With hybrid DFT (HSE06), we obtain for Li4AgF5 in R-3m a computed E_gap of 4.1 eV. Calculations on the (101) surface of LaAsTe in Pnma with DFT (r2SCAN) yield a surface energy per unit area of 0.7 J/m². With r2SCAN+rVV10, we obtain for Bi2TeS2 in R-3m a ρ_calc of 7.00 g/cm³, a formation energy with respect to competing phases of 87 meV/atom and a cohesive energy of 3.06 eV atom⁻¹. With r2SCAN+rVV10, we obtain for Ho(TeO3)Cl in Pnma, No. 62 an average volume per atom of 19 Å3/atom. In experiments on Ho(TeO3)Cl (Pnma), the volume is 19.18 Å³/atom (diffraction). With DFT (r2SCAN), we obtain for Ba3Al2O5F2 in I4/mmm, No. 139 an average volume per atom of 14 Å3/atom. Calculations on Nb4FeP(001) surface in P4/nbm, No. 125 with DFT (r2SCAN) yield a work function φ of 4.2 eV. With DFT (r2SCAN), we obtain for Co3Ga2(110) surface in P4/mmm, No. 123 a work function φ of 4.8 eV. Calculations on La2RhSi3(20-21) surface in P6/mmm, No. 191 with DFT (r2SCAN) yield a surface energy per unit area of 1.2 J/m². Calculations on C15 HfW2(111) surface with DFT (r2SCAN) yield a work function φ of 3.1 eV. With hybrid DFT (HSE06), we obtain for Cs2LiSbCl6 in Fm-3m, No. 225 a computed minimum direct band gap of 4.14 eV and a computed band gap with SOC of 3.57 eV. With hybrid DFT (HSE06), we obtain for Ca2SbH in P4/nmm, No. 129 a computed minimum direct band gap of 1.86 eV. With DFT (r2SCAN), we obtain for Zr4BN3 in P6_3/mmc, No. 194 an average volume per atom of 13 Å3/atom. With DFT (r2SCAN), we obtain for VNi15Al4 in P4/mmm, No. 123 a ΔH_f of -0.4 eV atom⁻¹. Calculations on quadruple perovskite SrCu3Sn4O12 with r2SCANh yield a computed E_gap of 2.9 eV. With DFT (r2SCAN), we obtain for BaMgSbF in P4/nmm, No. 129 a modulus of rigidity of 25 GPa and a tensile modulus of 64 GPa. With DFT (r2SCAN), we obtain for BaPt2S3(102) surface in P4_12_12, No. 92 (remark: may be polar) a surface energy per unit area of 0.9 J/m². With DFT (r2SCAN), we obtain for L21 Ni2MnIn a ρ_calc of 8.71 g/cm³, a formation energy with respect to competing phases of 49 meV/atom, a cohesive energy of 3.94 eV atom⁻¹ and a total density of states (TDOS) at E_F of 0.83 per eV per atom. With diffusion Monte Carlo on cohesion (with LDA's fixed nodes, against r2SCAN), we obtain for Na2BaMg(PO4)2 in P-3, No. 147 a DMC correction to E_coh of 0.01 eV atom⁻¹. Calculations on orthorhombic distrontium silicide in Pnma, No. 62 (start: HSE06) with G0W0@HSE06 yield a min. E_g^dir (G0W0, HSE06 start) of 1.01 eV and an E_g^dir − E_g (HSE06+G0W0) of 0.00 eV. Calculations on Heusler Cu2HfAl in Fm-3m, No. 225 with DFT (r2SCAN) yield a ρ_calc of 9.45 g/cm³, a formation energy with respect to competing phases of 14 meV/atom, a cohesive energy of 4.79 eV atom⁻¹ and a total density of states (TDOS) at E_F of 0.28 per eV per atom. Calculations on A15 Ti3Hg in Pm-3n, No. 223 with r2SCAN+DMFT at 600 K with a fixed double counting, paramagnetic yield a band gap of the paramagnetic state from DMFT of 0.0 eV, a DMFT mass enhancement of 1.20, a DMFT Sommerfeld coefficient C_el/T per formula unit of 12.5 mJ/(mol K²), a highest DMFT-calculated instantaneous local moment along the quantization axis of 1.66 Bohr magnetons and a largest long-lived local moment along one axis in paramagnetic DMFT of 0.20 Bohr magnetons. With DFT (r2SCAN), we obtain for Ba10Gd2Y3Cu15O35 in P2/m, No. 10 a modulus of rigidity of 66 GPa and a tensile modulus of 168 GPa. With DFT (r2SCAN), we obtain for rubidium aluminum sulfate in P-3, No. 147 a computed E_gap of 6.8 eV. Calculations on Mg2BN2Br in R-3m, No. 166 with AFQMC on cohesion (against r2SCAN) yield an auxiliary-field quantum Monte Carlo correction to the cohesive energy of -0.05 eV atom⁻¹.